Computed values

| Compound | Symmetry | Case | observed | Theory | Remark | Computed direct band gap [eV] |
|---|---|---|---|---|---|---|
| (100) CaGa₂SiN₄ surface | I-42m | 9.8 Å thick | - | HISS+SOC | - | 2.099 |
| RbCaSb | - | thin (100)-oriented layer, ca. 11 Å thick, outermost calcium exchanged for barium | - | HSEsol | - | 1.442 |
| (10-10) PbCdSe₂ surface | P6₃mc | 3.7 Å thick | - | rSCAN | - | 1.821 |
| (11-20) InAl₃As₃Sb surface | P3m1 | 6.2 Å thick | - | N12-SX | - | 1.345 |
| (001) LiLaGe₂ surface | Pnma | 5.4 Å thick | - | HSE | - | 0.379 |
| MgV₂O₂F₈ | C2/m | two-dimensional crystal, 1 monolayer | - | HSE06+D3(BJ) | - | 5.491 |
| Sr₂NF | - | thin (001)-oriented layer, roughly 13 angstroms thick | - | HSE | - | 1.677 |
| (100) Al₄PAs₂Sb surface | I-42m | 8.6 Å thick | - | r²SCAN | - | 0.404 |
| (001) Fr₂SnI₄ surface | I4/mmm | 9.6 Å thick | - | HISS+SOC | - | 1.220 |
| Ca₂CdAs₂ | Cmc2₁ | - | band gap 1.0 eV (UV/vis absorption) | r²SCAN | - | 1.353 |
| AlAsSiS | P3m1 | two-dimensional crystal, 1 monolayer | - | rVV10 | - | 2.148 |
| (001) Li₂O surface | Pnma | 11.7 Å thick | - | rev-vdW-DF2 | - | 2.609 |
| WSTe | P63mc | - | - | rev-vdW-DF2 | - | 1.526 |
| (11-20) MgHg₃SeTe₃ surface | R3m | 9.1 Å thick | - | HISS | - | 1.893 |
| Fr4RbBr5 | Immm | (010) surface, 3.6 Å film | - | sX-LDA | - | 4.588 |
| (010) MgHgS₂ surface | Cm | 10.3 Å thick | - | r²SCAN | - | 2.079 |
| Na₂LiRhH₆ | Fm-3m | - | - | HSE | - | 4.700 |
| Na₃Sr₃Sb₂Bi | - | thin (10-10)-oriented layer, slab thickness of about 14 Å, surface indexed in the ordered cell | - | vdW-DF3-opt1 | - | 0.378 |
| Rb3Cd2Cl7 | I4/mmm | (001) surface, 13.1 Å film | - | HSE | - | 4.454 |
| (100) AgZnPO₄ surface | I-4 | 12.8 Å thick | - | HSEsol | - | 3.781 |
| ZrS₂IBr | P-1 | two-dimensional crystal, 1 monolayer | - | HSE06+D3 | - | 2.495 |
| (11-20) InGaTe surface | P3m1 | 4.2 Å thick | - | TM | - | 0.772 |
| In₂TeS₄ | I4/m | - | - | HSE | - | 2.633 |
| LaCoO₃ | Pnma | - | LaCoO3 (rhombohedral distorted perovskite, R-3c): band gap 0.6 eV | BEEF-vdW | doubtful: the gap is so narrow that the bands may be crossed or inverted | 0.212 |
| zircon-type CeSiO₄ | - | - | - | HSE | - | 3.376 |
| YTaO₄ | Pmn2₁ | - | YTaO4 (C2/c): band gap 5.0 eV (transmittance) | GGA-PBEsol | - | 3.241 |
| (001) MgB₄ surface | Pnma | 7.4 Å thick | - | HSE12s | - | 1.035 |
| Pd₂S₃ | Pmmn | two-dimensional crystal, 1 monolayer | - | HISS | - | 1.955 |
| (100) HgP₂ surface | Pna2₁ | 14.7 Å thick | - | HISS | - | 2.392 |
| Cu₂MoSe₄ | I-42m | two-dimensional crystal, 1 monolayer | - | HSE12s | doubtful: the run may have ended in a false, metastable or unconverged electronic or spin state | 2.067 |
| SrYAuSe3 | P21/m | (010) surface, 10.2 Å film | - | HSE | - | 2.120 |
| AgCdInS3 | Cm | (010) surface, 8.1 Å film | - | HSE | - | 2.310 |